Computed values

crystal  space group  system  theory  calculated maximum gap around the Fermi energy [eV]  calculated E_gap (HOMO-LUMO) [eV]  lab value
Ga4PAs3  P-4m2  neutral P-on-As antisite (PAs) (site 2 of 2), cell size N_atoms = 32  HSE  1.704  1.704  Ga4PAs3 (alloy, F-43m): band gap 1.72 eV (film, photoluminescence)
GaAl2PSb2  P1  Se substituting for Sb (site 2 of 4), 1 in 8  HSE  1.075  0.000  -
PbSnSSe  P2_1/m  neutral native Pb interstitial (Pb_i), cell size N_atoms = 32  AK13  0.807  0.807  -
α-Si3N4  -  substitutional Au impurity at the Si site (AuSi) (site 2 of 2), 1 in every 12 substituted  r2SCAN+D3(BJ)-ATM  2.139  0.040  undoped Si3N4 (P31c): optical gap 5.6 eV (powder, diffuse reflectance edge)